PBEsol0 predicts that triclinic C$_{36}$H$_{32}$O$_{4}$ in No. 2 (at 3 GPa) has a calculated minimum direct band gap of 4.819 eV. GLLB-SC predicts that trigonal ordered Sc$_{0.5}$Ga$_{0.5}$N in No. 156 (at 6 GPa) has a calculated minimum direct band gap of 4.087 eV. r2SCAN predicts that Sr2AgO2Br in R-3m has a calculated minimum direct band gap of 3.458 eV. GW (G0W0 from HSE06) gives orthorhombic indium oxide (In$_{2}$O$_{3}$) in No. 36 (biaxially strained by -1.5% in the (001) plane) a calculated minimum direct band gap of 3.498 eV. Experiment gives unstrained In2O3 (bixbyite, Ia-3) a band gap of 2.93 eV. N12-SX gives hexagonal SnHgSeTe in No. 186 a calculated minimum direct band gap of 0.796 eV and a median optical transition energy E$_{med}$ of 3.416 eV. r2SCAN predicts that B-tantalum pentoxide (biaxially strained by +1.5% in the (001) plane) has a calculated minimum direct band gap of 3.659 eV. When unstrained Ta2O5 (Amm2) is measured, the band gap is 4.0 eV (powder, diffuse reflectance). r2SCAN gives Na2SiMoN4 in I-4 (on the lattice of Na2GeMoN4) a calculated minimum direct band gap of 2.810 eV. HSE06 gives orthorhombic CuLuSrS$_{2}$Se in No. 63 a calculated minimum direct band gap of 2.296 eV. GW (G0W0 from r2SCAN) predicts that triclinic Ta$_{2}$Sc$_{4}$O$_{11}$ in No. 2 has a calculated minimum direct band gap of 5.461 eV. B1WC predicts that ilmenite cadmium metastannate has a calculated minimum direct band gap of 2.628 eV. When CdSnO3 (R-3) is measured, the band gap is 3.07 eV (ilmenite). HSE06 predicts that orthorhombic YBO$_{2}$Se in No. 36 has a calculated minimum direct band gap of 3.884 eV. SCAN+rVV10 predicts that trigonal ordered Ga$_{0.75}$Al$_{0.25}$Se$_{0.75}$S$_{0.25}$ in No. 156 (biaxially strained by -0.75% in the (0001) plane) has a calculated minimum direct band gap of 1.833 eV. HSE06 predicts that tetragonal In$_{3}$LiSb$_{2}$Te$_{2}$ in No. 115 has a calculated minimum direct band gap of 0.964 eV. HSE06 gives monoclinic ordered Hf$_{0.5}$Ti$_{0.5}$O$_{2}$ in No. 6 a calculated minimum direct band gap of 4.288 eV, a direction-averaged hole mass m$_{h}$ (harmonic mean) of 1.194 mₑ, a G$_{H}$ of 92.17 GPa, a polycrystalline Young's modulus (Hill) of 244.0 GPa, a VRH Poisson's ratio of 0.324 and an isotropic aggregate V$_{P}$ of 6.704 km/s. PBEsol gives tetragonal zirconium ditelluride (ZrTe$_{2}$) in No. 122 a calculated minimum direct band gap of 1.072 eV. GW (G0W0 from PBEsol) gives rhombohedral lithium bismuthate (LiBiO$_{3}$) in No. 161 a calculated minimum direct band gap of 1.780 eV. Experimentally, LiBiO3 (Pccn) has an optical gap of 1.63 eV (diffuse reflectance). DD-PBE0 gives monoclinic fluorine (F) in No. 12 a calculated minimum direct band gap of 11.79 eV. HSE06 predicts that Pb3CdSe4 in Amm2 (on the lattice of Pb3CdS4) has a calculated minimum direct band gap of 0.921 eV. evGW0@r2SCAN gives hexagonal AgCuSc$_{2}$O$_{4}$ in No. 187 a calculated minimum direct band gap of 3.540 eV. M08-SO predicts that perovskite cadmium titanate in No. 62 (+1.6% [001] uniaxial strain, lateral dimensions fixed) has a calculated minimum direct band gap of 6.856 eV and a median optical transition energy E$_{med}$ of 10.61 eV. As measured, unstrained CdTiO3 (Pnma) has a band gap of 2.8 eV (powder, diffuse reflectance). HSE06 gives orthorhombic ordered In$_{0.5}$Al$_{0.5}$Sb$_{0.5}$As$_{0.5}$ in No. 25 (using the InGaSbAs cell parameters) a calculated minimum direct band gap of 0.992 eV. r2SCAN gives 2H-tungsten diselenide a calculated minimum direct band gap of 1.593 eV. In the lab, it shows a smallest direct gap of 1.73 eV (2H). GW (G0W0 from r2SCAN) gives triclinic ordered Ba$_{5}$N$_{2}$Se$_{0.5}$S$_{1.5}$ in No. 1 a calculated minimum direct band gap of 1.103 eV. HSE06 predicts that monoclinic CuLuSSe in No. 12 has a calculated minimum direct band gap of 2.232 eV.